DFT results

w-boron nitride, (11-20) plane strained biaxially by +0.5%; HSE06; calculated minimum direct energy gap: 9.888 eV; vs observed: BN (hexagonal (layered), P63/mmc): smallest direct gap 6.42 eV (film, 300 K, photocurrent excitation spectroscopy)
ZnIrFeTa [F-43m]; LDA; frequency of the lowest Γ-point optical mode (negative values denote imaginary frequencies): 174.4 cm^-1
Ga2InCu3Te6 [Cm]; LDA (remark: doubtful: it includes the strain energy of another functional's geometry); formation energy from the elements: -0.17 eV/atom
Y2C (diyttrium carbide) [P63/mmc]; MACE-MPA-0 (machine-learned potential); formation energy from the elements: -0.30 eV/atom
Na2AsH [I4mm]; PBEsol (remark: doubtful: two programs disagree under PBEsol); Poisson's ratio (Hill): 0.273; aggregate shear-wave velocity V_S: 2.136 km/s
InCuGeS4 [I-4], +3% biaxial (100) strain at constant perpendicular cell length; r2SCAN; static dielectric constant κ: 9.7
BaCO3 (barium carbonate) [Ama2]; LDA; cell volume per atom: 14.6 Å³ per atom; vs observed: BaCO3 (Pnma): volume 15.23 Å³/atom (diffraction)
NbK2F4 [I4/mmm]; r²SCAN-L; DOS within ~0.2 eV of E_F: 0.798 states/eV per atom
GaTiSi [Cmcm], (001) plane strained biaxially by +2.4%; HSE06; calculated electronic band gap: 0.00 eV
Pd5SnGe [P4/mmm]; optB88-vdW; DOS within ~0.2 eV of E_F: 0.183 states/eV per atom
BaZn [Cmcm]; LDA (remark: doubtful: it relaxed to a cell whose proportions differ from the given one's by over 8%); direction-averaged Drude plasma frequency: 3.163 eV; ρ × λ (directional average): 21.58 10⁻¹⁶ Ω m²
PtB (platinum monoboride) [P63/mmc]; HSE06; formation energy from the elements: 0.01 eV/atom
wurtzite-stannite Cu2CdSiS4, keeping the MnCu2SiS4 lattice; SevenNet-l3i5 (machine-learned potential); frequency of the lowest Γ-point optical mode (negative values denote imaginary frequencies): 44.57 cm^-1
AlGa2TlAs4 [I-42m]; WC; formation energy from the elements: -0.22 eV/atom
SnSi11 [P-4m2]; PBEsol (remark: without LO-TO splitting); highest phonon wavenumber at q = 0 (without LO–TO splitting): 494 cm^-1
RhPd5V2 [I4/mmm]; SevenNet-l3i5 (machine-learned potential); cell volume per atom: 14.7 Å³ per atom
Ag8ScHf [P4/m]; optB88-vdW; cell volume per atom: 17.9 Å³ per atom
CuAl2-type NiTa2, (100) plane strained biaxially by -1%; SevenNet-l3i5 (machine-learned potential); cell volume per atom: 15.6 Å³ per atom; vs observed: unstrained NiTa2 (I4/mcm): volume 15.55 Å³/atom (diffraction)
RhK2CsCl6 [R-3], at a pressure of 6 GPa; r2SCAN; frequency of the lowest Γ-point optical mode (negative values denote imaginary frequencies): 24.62 cm^-1
Ir6TiHf [Fm-3m]; PBEsol; cell volume per atom: 14.6 Å³ per atom
Co2RhNi3Mg6 [Immm], +2% biaxial strain in the (001) plane; TM; cell volume per atom: 14.0 Å³ per atom
Ru5Ta [P-62m]; HSE06 (remark: without LO-TO splitting); highest phonon wavenumber at q = 0 (without LO–TO splitting): 232 cm^-1
BiLaCa2O6 [C2/m]; r2SCAN; frequency of the lowest Γ-point optical mode (negative values denote imaginary frequencies): -30.53 cm^-1; direction-averaged optical dielectric constant: 4.188; direction-averaged n(0): 2.046
HfTiRuZn [I4/mmm]; HISS; elastic stiffness constant C33: 224.3 GPa; elastic stiffness constant C44: 98.54 GPa; Poisson's ratio (Hill): 0.264; longitudinal sound velocity v_l (polycrystalline): 5.416 km/s; aggregate shear-wave velocity V_S: 3.066 km/s; Debye temperature (elastic): 402.4 K
SnZn2Cs2Te4 [C2/m]; PBEsol; formation energy from the elements: -0.64 eV/atom
Ga4Te3Se [Pm]; PET-OMAD-S+D3(BJ) (machine-learned potential); Hill shear modulus: 20.84 GPa; Hill-averaged Young's modulus: 52.15 GPa; maximum zone-centre phonon frequency ω_max of the modelled cell: 290.5 cm^-1; E_mix (ref. GaSe and GaTe, both R3m): 14.71 meV/atom; Poisson's ratio (Hill): 0.251
Ga2GeSe [I-42d]; PET-MAD-S 1.6 (machine-learned potential); elastic stiffness constant C44: 38.54 GPa; maximum zone-centre phonon frequency ω_max of the modelled cell: 300.3 cm^-1; Poisson's ratio (Hill): 0.284; longitudinal sound velocity v_l (polycrystalline): 4.466 km/s; aggregate shear-wave velocity V_S: 2.453 km/s; Debye temperature (elastic): 283.3 K
Cu2AgIr [P4/mmm], at a pressure of 2.5 GPa; r2SCAN; cell length a: 2.714 angstrom; unit cell dimension c: 7.311 angstrom; theoretical density: 13.17 g/cm3; average nearest-neighbor distance: 2.623 angstrom; shortest bond length from Cu to its first coordination sphere: 2.595 angstrom; first-shell Cu bond distance (max.): 2.714 angstrom
InAg2LaO4 [P-3m1]; PBEsol; Hill shear modulus: 20.92 GPa; Hill-averaged Young's modulus: 58.83 GPa; elastic stiffness constant C11: 132.9 GPa; elastic stiffness constant C12: 73.22 GPa; elastic stiffness constant C13: 83.04 GPa
LiCd2GaS4 [I-42m], +3% biaxial strain in the (001) plane, other dimensions held; HSE03; frequency of the lowest Γ-point optical mode (negative values denote imaginary frequencies): 67.41 cm^-1
GePb2Si2C4Sn [P1], +1% axial strain in the [001] direction; DD-PBE0; calculated electronic band gap: 0.89 eV
A15 Nb3Si [Pm-3n], +3% biaxial strain in the (001) plane; HSE06; calculated electronic band gap: 0.00 eV; vs observed: unstrained Nb3Si (A15, Pm-3n): band gap 0 eV (a metal, no gap)